First-principles data

Task: estimate the mBEEF result for PbCo2Mg (space group P4/mmm) (on the lattice of MgCo2Sn).
Answer: net magnetic moment 0.32 μB/atom

Q: What does PBEsol+SOC give for Cu2UP2 (space group P-3m1) (+2.25% biaxial strain in the (10-10) plane, other dimensions held)?
A: The net magnetic moment is 0.35 μB/atom.

Task: estimate the r2SCAN+SOC result for Co3PtFe2Re4 (space group P4mm).
Answer: net magnetic moment 0.96 μB/atom

Task: estimate the SOGGA11 result for FeBr4 (space group I-42m).
Answer: net magnetic moment 0.80 μB/atom

Task: estimate the GGA-PBEsol result for AuCoIn2 (space group P3m1).
Answer: net magnetic moment 0.31 μB/atom

Task: estimate the r²SCAN result for Co7Mo (space group Pmmm).
Answer: net magnetic moment 1.56 μB/atom

Q: What does HSE give for FeMn2Ba3O9 (space group P3m1) (+1.5% biaxial strain in the (0001) plane)?
A: The net magnetic moment is 0.27 μB/atom.

Task: estimate the DFT-LDA result for Al4Rh2Mn (space group R-3m) (on the lattice of MnCo2Al4).
Answer: net magnetic moment 0.39 μB/atom

Q: What does HSE give for MnLiTl2H6 (space group P-3m1)?
A: The net magnetic moment is 0.20 μB/atom.

Q: What does optPBE-vdW give for BiCrTe2 (space group R-3m)?
A: The net magnetic moment is 0.00 μB/atom.

Q: What does rev-vdW-DF2 give for VSb3Se8 (space group R-3m)?
A: The net magnetic moment is 0.09 μB/atom.

Q: What does HSE give for CrAs2Se6 (space group R3)?
A: The net magnetic moment is 0.26 μB/atom.

Measurements on unstrained SnCo2Mn (Fm-3m) find a saturation moment per atom of 1.27 μB (saturation magnetisation).
Task: estimate the GGA-PBEsol result for full-Heusler SnCo2Mn (+1% uniaxial strain along [110]).
Answer: net magnetic moment 1.25 μB/atom

Q: What does HSE give for MoTi2Te6 (space group C2/m)?
A: The net magnetic moment is 0.20 μB/atom.

Task: estimate the HSE result for FeSn2 (space group Fddd) (spins ferromagnetic).
Answer: net magnetic moment 0.85 μB/atom

Task: estimate the HSE result for CrPt2Cd (space group P4/mmm) (-2.4% uniaxial strain along [110]).
Answer: net magnetic moment 0.00 μB/atom

Experimentally, UMn2Ge2 (I4/mmm) has a net moment of 1.2 μB/atom (roughly, at a low temperature, by pulsed-field magnetisation, on a single crystal).
Task: estimate the r²SCAN result for UMn2Ge2 (space group I4/mmm) (+3.6% biaxial strain in the (001) plane).
Answer: net magnetic moment 2.11 μB/atom

Q: What does GGA-PBEsol give for PuOs2 (space group Fd-3m)?
A: The net magnetic moment is 1.43 μB/atom.

Task: estimate the r²SCAN result for Ni3MnFe (space group Cmcm) (at 2.5 GPa).
Answer: net magnetic moment 1.79 μB/atom

Task: estimate the GGA-PBEsol result for RhFeNi2O6 (space group R3) (R3 order with 75% unlike pairs) (remark: doubtful: two programs disagree under PBEsol).
Answer: net magnetic moment 0.19 μB/atom

Q: What does GGA-PBEsol give for MoRu4Ge3 (space group I4/mmm)?
A: The net magnetic moment is 0.18 μB/atom.

Task: estimate the DFT-LDA result for NbTiCrN3 (space group P3m1).
Answer: net magnetic moment 0.35 μB/atom

Q: What does PBEsol+U give for PdF2-type NiF2 (spins parallel)?
A: The net magnetic moment is 0.67 μB/atom.

Task: estimate the GGA-PBEsol result for Ru2Ir9Co (space group P4/mmm) (at 1.5 GPa).
Answer: net magnetic moment 0.05 μB/atom

Q: What does BEEF-vdW give for CdGaFe6 (space group P4/mmm)?
A: The net magnetic moment is 1.83 μB/atom.

Task: estimate the r²SCAN result for Al3CuCo (space group I4mm) (on the lattice of RuCuAl3).
Answer: net magnetic moment 0.18 μB/atom

Task: estimate the r²SCAN result for CoIrZrMg (space group P4/nmm).
Answer: net magnetic moment 0.14 μB/atom

Q: What does TPSS give for NiCo3 (space group P-6m2) (at 4 GPa)?
A: The net magnetic moment is 1.39 μB/atom.

Measurements on unstrained CuUAs2 (P4/nmm) find a saturation moment per atom of 0.3175 μB (single crystal, magnetisation).
Q: What does GGA-PBEsol give for CuUAs2 (space group P4/nmm) (+1.5% biaxial strain in the (001) plane, other dimensions held)?
A: The net magnetic moment is 0.54 μB/atom.

Q: What does HSE give for CrMgRbCsH6 (space group P3m1) (spins alternating (0001) planes)?
A: The net magnetic moment is 0.00 μB/atom.

Task: estimate the HSE12 result for FeCs2BrF6 (space group I4/mmm) (+2.4% uniaxial strain along [110], other dimensions held).
Answer: net magnetic moment 0.50 μB/atom

Task: estimate the rev-vdW-DF2 result for CuSn2O3 (space group P21/m).
Answer: net magnetic moment 0.04 μB/atom